| compound | symmetry | system | functional | remark | result | lab value |
|---|---|---|---|---|---|---|
| SrCrSnAs2 | C2/m | - | r2SCAN | - | volume 26 Å³ per atom | - |
| ScZr8Co9Ni3Sn9 | No. 157 | - | r2SCAN | - | volume 18 Å³ per atom | - |
| Er6Mn5O18 | No. 14 | - | r²SCAN+U | 4f moments left out; the magnetic order is undecided | largest atomic moment 3.30 μB; magnetisation 0.62 T; lead of parallel spins over the best other order 0.0 meV per magnetic atom | - |
| Ta2Mn4Al3C3 | No. 63 | - | r2SCAN | - | magnetic moment 0.0 μB per atom | - |
| Ba2Sb2Te5 | No. 55 | - | r2SCAN | - | formation energy -1.0 eV per atom | - |
| Ti2GaSi | No. 4 | - | r2SCAN | - | formation energy -0.7 eV per atom | - |
| Cr2ZnN | No. 194 | - | r2SCAN | - | density 6.59 g/cm³; energy above competing phases 97 meV/atom; cohesive energy 3.69 eV/atom; states at Fermi level 0.34 per eV per atom | - |
| VCrMn4Co6B6 | Pm | (001) surface | r2SCAN | - | surface energy 3.0 J/m² | - |
| SrScZrN3 | P21/m | - | r2SCAN | - | volume 14 Å³ per atom | - |
| (102)-oriented NbV5In2 surface | No. 115 | - | r2SCAN | - | surface energy 2.0 J/m² | - |
| BaZnTi2N4 | No. 129 | - | r2SCAN | - | density 5.26 g/cm³; energy above competing phases 30 meV/atom; cohesive energy 5.27 eV/atom | - |
| Zn3TiO5 | No. 29 | - | r2SCAN | - | volume 11 Å³ per atom | - |
| MgMn2ZnGe2 | No. 99 | - | r2SCAN | - | volume 17 Å³ per atom | - |
| Sc4BN5 | No. 40 | - | r2SCAN | - | magnetic moment 0.0 μB per atom | - |
| KSr5Ti4V2N12 | No. 99 | - | r2SCAN | - | volume 14 Å³ per atom | - |
| Y4O5 | No. 3 | ISPIN = 1 | r2SCAN | - | formation energy -3.5 eV per atom | - |
| ScV2O6 | No. 8 | - | r²SCAN+U+rVV10 | - | calculated least direct gap 0.70 eV | - |
| NbAuSn2 | No. 74 | - | r2SCAN | - | density 10.02 g/cm³; energy above competing phases 177 meV/atom; cohesive energy 4.07 eV/atom; states at Fermi level 0.52 per eV per atom | - |
| CsBi2VO6 | Cc | - | r²SCAN+rVV10 | - | formation energy -2.0 eV per atom | - |
| rhombohedral Bi2Te3 | R-3m | - | r²SCAN+rVV10, at 300 K with vibrations | - | volume at 300 K with vibrations by r2SCAN 35.49 Å³ per atom | volume = 33.87 Å³/atom (diffraction) |
| VOSe | No. 10 | - | r²SCAN+rVV10 | the magnetic order is undecided | largest atomic moment 1.35 μB; magnetisation 0.26 T; size of the spin polarisation at Fermi level 58 %; lead of parallel spins over the best other order 1 meV per magnetic atom | - |
| (101)-oriented Mn4ZnGa3 surface | No. 123 | - | r2SCAN | - | surface energy 1.4 J/m² | - |
| YSbSe | No. 129 | - | r2SCAN | - | magnetic moment 0.0 μB per atom | - |
| AlB2-type MgB2 | P6/mmm | - | r2SCAN | - | density 2.66 g/cm³; cohesive energy 4.88 eV/atom; states at Fermi level 0.217 per eV per atom | density = 2.62 g/cm³ (theoretical (X-ray) density), cohesive energy = 323.3 kcal/mol (derived from formation enthalpy at 298 K) |
| CsAg2F6 | No. 97 | - | r2SCAN | - | calculated band gap 0.0 eV | - |
| LaHfSbO5 | No. 29 | - | r²SCAN+rVV10 | - | magnetic moment 0.0 μB per atom | - |
| Cr2NiIn | No. 12 | - | r2SCAN | - | largest atomic moment 3.00 μB; magnetisation 0.00 T; size of the spin polarisation at Fermi level 0.00 % | - |
| SbAs | No. 12 | - | r²SCAN+rVV10 | - | formation energy 0.0 eV per atom | - |
| Sb4As2Te3 | No. 164 | - | r²SCAN+rVV10 | - | formation energy -0.1 eV per atom | - |
| Zn2MnVN4 | No. 121 | - | r2SCAN | the magnetic order is undecided | largest atomic moment 3.13 μB; magnetisation 0.00 T; size of the spin polarisation at Fermi level 0.00 %; lead of parallel spins over the best other order -1 meV per magnetic atom | - |
| Ti2V3S6 | No. 148 | - | r2SCAN | - | largest atomic moment 2.09 μB; magnetisation 0.00 T; lead of parallel spins over the best other order -136 meV per magnetic atom | - |
| Ag3RuS8 | No. 14 | - | optB86b-vdW | - | formation energy -0.2 eV per atom | - |